DFT results

Crystal, Symmetry, System, Method, Remark, Result, expt.
(100)-oriented PtGeS surface, "Pca21, #29", 5.9 Å thin film, r2SCAN meta-GGA, -, ionization energy 5.92 eV, -
Pt7Ni4, "P-1, #2", -, DFT (PBEsol), without LO-TO splitting, highest Γ-point phonon frequency 222 cm-1, -
MgSb2F8, "C2/m, #12", "2D sheet, 1-layer", rVV10, -, E_vac − E_CBM 1.92 eV, -
TiCo6Al5, "Cmmm, #65", "neutral antisite Al on the Co sublattice (Al_Co) (next to 7 Al and 1 Ti), 36 atoms per supercell, pure elements as reference", MACE-MPA-0 (machine-learned potential), -, formation enthalpy 1.60 eV, -
M'-YTaO4, P2/c, "Ir substituting for Ta, 1 in 4", r2SCAN+D3(BJ)-ATM, -, total spin moment per cell 2 μ_B; maximum site-projected spin moment 0.898 μ_B, -
BaMg2As2O8, "R-3, #148", -, HISS, -, calculated widest DOS gap near the Fermi level E_F 7.154 eV; calculated occupied-unoccupied gap 7.154 eV, -
β′-MoO3, -, "substitutional Cd impurity at the Mo site (Cd_Mo) (4-fold site), on 1 of 8 sublattice sites", HSE06 hybrid DFT, doubtful, calculated widest DOS gap near the Fermi level E_F 0.773 eV, "undoped MoO3 (orthorhombic alpha-MoO3, Pnma): band gap 3.2 eV"
MgHg3SeTe3, "R3m, #160", "substitutional S impurity at the Te site (S_Te) (next to 1 Hg and 3 Mg), on 1 of 12 sublattice sites", SOGGA, -, calculated occupied-unoccupied gap 0.000 eV, -